Simulation summary

Zn2CdAl3Bi3Te3 (Cm) / PET-MAD-S 1.6+D3(BJ) (machine-learned potential) / bulk modulus B_0 44 GPa
L12 HfPt3 / DFT-r2SCAN / V/N 16.1 Å³ per atom [lab value: HfPt3 (P63/mmc): volume 15.83 Å³/atom (diffraction)]